Calculations on Sn₄ZrS₁₀ [P3̄m1] with GLLB-SC yield a hole effective mass (harmonic mean over directions) of 1.153 m₀. With PBE0, we obtain for V₄BiNaO₁₂ [P1̄] (external pressure of 5 GPa) a computed direct gap Eg,dir of 3.186 eV. With PET-MAD-S 1.6 (machine-learned potential), we obtain for ZrSiO₄ [P2/c] (external pressure of 6 GPa) a mean atomic volume of 10.8 Å³/atom. When ZrSiO4 (I41/amd) at ambient pressure is measured, the volume is 10.97 Å³/atom (diffraction). Calculations on NbWMo5 [Fmm2] with PET-OMAD-S (machine-learned potential) (remark: without LO-TO splitting) yield a highest optical phonon frequency at Γ of 251 cm⁻¹. With PBEsol, we obtain for HfAl₂SrO₆ [I4̄2m] a formation energy of -3.07 eV per atom. Calculations on Rb₅Cl₄I [P4/mmm] (external pressure of 0.5 GPa) with MACE-MPA-0 (machine-learned potential) yield a lowest zone-center optical phonon frequency (negative if imaginary) of -59.12 cm⁻¹. With PBE+U, we obtain for MnAl₅La₃O₁₄ [P321] a formation energy of -3.43 eV per atom. Calculations on NbSi₃C₂Ge₂ [P3m1] with PET-MAD-S 1.6 (machine-learned potential) yield a mean atomic volume of 16.2 Å³/atom. With r²SCAN, we obtain for Sn2PbSi2 [R3m] a DOS near EF (about ±0.2 eV) of 0.092 states/eV per atom. Calculations on Ni₃Pt₃Fe₂ [Cmmm] ([010] axis strained uniaxially by -1.5%) with PBE yield a mean atomic volume of 13.1 Å³/atom. Calculations on Ru₂NbTa [P4/mmm] ((001)-plane biaxial strain: -0.8%) with PET-OMat-S (machine-learned potential) yield a mean atomic volume of 16.1 Å³/atom. With r²SCAN, we obtain for VTiGe₂ [Pmm2] a DOS near EF (about ±0.2 eV) of 0.607 states/eV per atom and an avg. Fermi velocity vF of 4.392 10⁵ m/s. Calculations on NbTaO₅ [Pmn2₁] with PET-MAD-S 1.6 (machine-learned potential) yield a mean atomic volume of 13.9 Å³/atom. Calculations on In₆PAs₅ [P3m1] ((0001)-plane biaxial strain: +2.4%) with PBEsol (remark: doubtful: differences from other cells or methods may come from unequal k-meshes, smearings or other settings; without LO-TO splitting) yield a highest optical phonon frequency at Γ of 303 cm⁻¹. Calculations on Ni₃Pt [Pmmm] (uniaxial ε_[010] = +2.4%, ε⊥ = 0) with PBE yield a magnetic moment per atom of 0.56 Bohr magnetons per atom. In experiments on unstrained Ni0.75Pt0.25 (alloy), the saturation moment per atom is 0.44 μB. With PBEsol, we obtain for AlYN₂ [R3̄m] an elastic stiffness coefficient c13 of 97.39 GPa, an elastic stiffness coefficient c33 of 419.3 GPa, an elastic stiffness coefficient c44 of 107.8 GPa, a ν_VRH of 0.282, a polycrystalline longitudinal sound velocity of 7.934 km/s and an isotropic aggregate VS of 4.372 km/s. With HSE06, we obtain for Na6GeWO8 [P2] (on the lattice of Na6SnWO8) a computed energy gap of 4.60 eV. Calculations on Hf₂S₃O [P2₁] ((001)-plane biaxial strain: +2.4%) with PBE yield a mean atomic volume of 19.7 Å³/atom. Calculations on NiMnFe [Fmm2] (uniaxial ε_[100] = +2%, ε⊥ = 0) with PET-OMat-S (machine-learned potential) yield a strain energy of 1.919 meV per atom and a uniaxial normal stress (compression negative) of 2.690 GPa. With r²SCAN, we obtain for Zr₂Si₃C₅ [R3m] (remark: doubtful: it includes the strain energy of another functional's geometry) a formation energy of -0.13 eV per atom. With PBE+D3(BJ), we obtain for Mo₄Se₄TeS₃ [Cm] ([100] axis strained uniaxially by +2%) a mean atomic volume of 19.8 Å³/atom. With PET-MAD-S 1.6 (machine-learned potential), we obtain for PbZnSSe [R3m] a mean atomic volume of 25.7 Å³/atom. With r²SCAN, we obtain for a 2D form of TiHf₄Se₁₀ (biaxial in-plane strain ε = -1%) a mean NN distance of 2.626 Å, a thickness between the outermost atoms of 3.186 Å, a shortest center-to-vertex distance in the Hf coordination polyhedron of 2.631 Å and a first-shell Hf bond distance (max.) of 2.671 Å. Calculations on ZnGaScO₄ [R3m] with PBE yield a mean atomic volume of 11.7 Å³/atom. With PBE, we obtain for Mg₂AsBr [R3m] a formation energy of -0.76 eV per atom. Calculations on chalcopyrite BeSnAs2 [I-42d] (+1% uniaxial strain along [110], other dimensions held) with PBEsol yield a mean NN distance of 2.351 Å, a shortest center-to-vertex distance in the As coordination polyhedron of 2.261 Å and a first-shell As bond distance (max.) of 2.269 Å. With LDA, we obtain for GeSi₅N₈ [I4̄] ([110] axis strained uniaxially by -0.75%) (remark: doubtful) a hole effective mass (harmonic mean over directions) of 1.259 m₀. With r²SCAN, we obtain for Sr2ZrRuO6 [I4/m] a DOS near EF (about ±0.2 eV) of 0.265 states/eV per atom, a spin polarisation near the Fermi level of -100 % and a maximum local spin moment of 1.492 Bohr magnetons. Calculations on Al₂ZnP₂I₂ [R3m] (external pressure of 3 GPa) with rVV10 yield a mean atomic volume of 25.2 Å³/atom. Calculations on CuAuRb₆O₂ [P6̄m2] ((0001)-plane biaxial strain: +2.4%) with PBEsol yield a strain energy of 1.995 meV per atom and an average in-plane normal stress (+ tensile, − compressive) of 0.423 GPa. With PBE+D3(BJ), we obtain for Sn2GeSiO8 [Cmm2] a mean atomic volume of 10.6 Å³/atom. Calculations on NaCl ([001] axis strained uniaxially by +2%) with revPBE yield a mean atomic volume of 24.7 Å³/atom. Experiment gives unstrained NaCl (Fm-3m) a volume of 22.42 Å³/atom (295 K, diffraction).